CoCu in P-6m2, +1.5% biaxial strain in the (10-10) plane; GGA-PBE; net magnetization 0.82 μB per atom
Ga2InSb3 in Cmc21, orthorhombic; revTPSS (remark: doubtful: so small a gap may close between the k-points); computed band gap 0.09 eV
Y2Ba3O5F2 in I4/mmm, tetragonal; GGA-PBEsol; computed smallest direct gap 3.708 eV
berlinite AlPO4 in P3121; GGA-PBE; volume 13.8 Å^3/atom; vs lab value: volume 12.89 Å³/atom (diffraction)